Calculated properties

Within HSE06@PBE, a nanosheet of aluminum monoselenide (AlSe) (C2/m) (4-layer) is found to have a theoretical band gap of 2.01 eV.
YAu4In (F-43m) was studied in PET-OMat-S (machine-learned potential), where its volume equals 20.7 Å³ per atom.
the NiPtFe (11$\bar{2}$0) surface (P3m1) (4.0 Å thick) was studied in DFT (PBEsol), where its surface energy equals 2.37 J/m².
Within DFT (PBE), Cs2CaZnBr6 (Fm-3m) is found to have a lattice constant a of 11.12 Å, a density of 4.104 g/cm³, a mean distance to the nearest neighbour of 2.940 Å and a shortest distance between two atoms of 2.662 Å.
Within RPBE, GaIn$_4$As$_5$ (Imm2) is found to have a theoretical band gap of 0.00 eV. As measured, In0.8Ga0.2As (alloy, zinc blende, F-43m) has a band gap of 0.56 eV (film, 77 K, photoluminescence).
Within DFT (PBEsol), NiMn$_2$Si (I$\bar{4}$m2) (remark: doubtful) is found to have a lattice constant a of 3.564 Å, a lattice constant c of 6.813 Å, a density of 7.547 g/cm³, a mean distance to the nearest neighbour of 2.465 Å and a shortest distance between two atoms of 2.465 Å.
GaIn$_2$N$_2$As (C2) was studied in DFT (r2SCAN), where its density of states within about 0.4 eV of the Fermi level equals 0.140 states/eV per atom.
AlInPSb (Pmm2) was studied in DFT (PBE), where its lattice constant a equals 4.247 Å, its lattice constant b equals 4.323 Å and its lattice constant c equals 6.092 Å.
Within DFT (PBEsol), a film with its surfaces parallel to the (010) planes of RbCs (film thickness ~13 Å, plane indexed on the ordered lattice, Ba replacing the outermost Cs atoms) is found to have a density of states within about 0.2 eV of the Fermi level of 1.582 states/eV per atom.
Within r²SCAN+D3(BJ), Ga$_2$In$_2$P$_3$As (Cm) (remark: doubtful: it includes the strain energy of another functional's geometry) is found to have a formation energy of -0.40 eV per atom.
Within PBE+D3(BJ), SnTiS$_3$Se (Pm) is found to have a formation energy of -0.83 eV per atom.
Sc$_2$PCl$_3$ (P4/mmm) was studied in DFT (PBEsol) (remark: doubtful), where its density of states within about 0.4 eV of the Fermi level equals 0.285 states/eV per atom.